Computed values

Task: estimate the r2SCAN+U result for hexagonal NiMg2O3 (P6_3/mmc).
Answer: formation energy -2.39 eV/atom

Task: estimate the r2SCAN+rVV10 result for tetragonal WAg4S5 (I-4).
Answer: density 5.84 g/cm³, energy above competing phases 115 meV/atom and cohesive energy 3.88 eV/atom

Task: estimate the r2SCANh result for monoclinic ordered Sc2Te0.5S2.5 (C2).
Answer: theoretical band gap 1.95 eV

Q: What does r2SCAN+U+rVV10 give for TiO2(B) (C2/m)?
A: The volume is 11.9 Å³/atom.
Experimentally, TiO2 (P42/mnm) has a volume of 10.40 Å³/atom (diffraction).

Task: estimate the DFT (LDA) result for orthorhombic Pd2Ta (Immm).
Answer: shear modulus 92 GPa and Young's modulus 247 GPa

Task: estimate the DFT-r2SCAN result for rhombohedral CuTa14Hf7C14 (R-3) (without spin polarization).
Answer: density 13.94 g/cm³, cohesive energy 8.14 eV/atom and states at Fermi level 0.234 per eV per atom

Task: estimate the DFT-r2SCAN result for hexagonal W7N8 (P6_3/mmc).
Answer: density 14.82 g/cm³, cohesive energy 6.66 eV/atom and states at Fermi level 0.409 per eV per atom

Q: What does r2SCAN+rVV10 give for triclinic GaZn12Cs7Se16 (P1)?
A: The volume is 27.8 Å³/atom.

Task: estimate the DFT-r2SCAN result for KZn4P3 (R-3m).
Answer: volume 19.9 Å³/atom
In experiments on it, the volume is 20.19 Å³/atom (200 K, diffraction).

Q: What does DFT-r2SCAN give for triclinic NbGd16Si7O40 (P1)?
A: The formation energy is -3.53 eV/atom.

Task: estimate the DFT-r2SCAN result for monoclinic Nb2O5 (C2/c).
Answer: formation energy -2.89 eV/atom
As measured, Nb2O5 (phase not stated) has a formation enthalpy of -462.96 kcal/mol (298 K).

Q: What does r2SCAN+rVV10 give for trigonal Zn5HgO6 (P31m)?
A: The volume is 12.5 Å³/atom.